Ca2Hf2ZrC3O2 in I4/mmm
functional: DFT (r2SCAN)
volume: 13.1 Å³/atom

rhombohedral CuCo2O4H in R-3m
functional: r2SCAN+U
volume: 8.7 Å³/atom

titanium dioxide(B) in C2/m
functional: hybrid DFT (HSE06)
volume: 11.8 Å³/atom
expt.: TiO2 (P42/mnm): volume = 10.41 Å³/atom (diffraction)

inverse perovskite Sc3InN
functional: DFT (r2SCAN)
volume: 17.7 Å³/atom
expt.: volume = 17.60 Å³/atom (diffraction)